HfSiO₄ (No. 65), -0.75% uniaxial strain along [001] by GGA-PBE => a 6.395 Å, cell parameter along the b axis 6.567 Å, lattice parameter c 2.949 Å, ρ_calc 7.255 g/cm³, mean nearest-neighbor separation 1.861 Å, minimum first-shell distance around Hf 2.041 Å; vs lab value: unstrained HfSiO4 (hafnon (zircon type), I41/amd): density = 6.97 g/cm³
Sn₃GeSe₈ (No. 10), -1% uniaxial strain along [100] by PBE+D3(BJ) => a 6.491 Å, cell parameter along the b axis 3.799 Å, lattice parameter c 11.99 Å, ρ_calc 5.955 g/cm³, mean nearest-neighbor separation 2.664 Å, minimum first-shell distance around Ge 2.586 Å
orthorhombic NaOH by GGA-PBE => a 3.435 Å, lattice parameter c 3.420 Å, ρ_calc 1.957 g/cm³, mean nearest-neighbor separation 1.425 Å, minimum distance from Na to any other atom 2.332 Å; vs lab value: a = 3.404 Å (alpha, orthorhombic, 300 K, Cmcm setting, synchrotron powder X-ray diffraction, on the paper's own axes), density = 2.03 g/cm³
PdWS3Se (P3m1), at 3 GPa by rev-vdW-DF2 => a 3.353 Å, lattice parameter c 11.10 Å, ρ_calc 7.151 g/cm³, mean nearest-neighbor separation 2.425 Å, average distance from the Pd site to its 6 nearest neighbors 2.426 Å
MgGeO₃ (No. 8), -0.5% uniaxial strain along [100] by r²SCAN => a 12.34 Å, cell parameter along the b axis 2.973 Å, lattice parameter c 6.014 Å, ρ_calc 4.496 g/cm³, mean nearest-neighbor separation 1.826 Å, minimum first-shell distance around O 1.718 Å; vs lab value: unstrained MgGeO3 (ilmenite, R-3): density = 4.97 g/cm³
AgBiO₂ (No. 99), at 4.5 GPa by GGA-PBEsol => a 4.017 Å, ρ_calc 10.36 g/cm³, mean nearest-neighbor separation 2.272 Å, minimum first-shell distance around Ag 2.305 Å, longest Ag–X distance (X = first-shell neighbor) 2.305 Å, volume strain ε_V -6.303 %
Ag₂H₂PCl (No. 38), at 12 GPa by PBE+D3(BJ) => a 3.398 Å, cell parameter along the b axis 4.051 Å, lattice parameter c 10.63 Å, ρ_calc 6.451 g/cm³, mean nearest-neighbor separation 1.882 Å, minimum first-shell distance around Ag 2.040 Å
SnSi₃O₈ (No. 12) by r²SCAN => a 8.560 Å, cell parameter along the b axis 5.666 Å, lattice parameter c 4.347 Å, ρ_calc 5.216 g/cm³, mean nearest-neighbor separation 1.804 Å, conventional unit-cell parameter β 91.71 °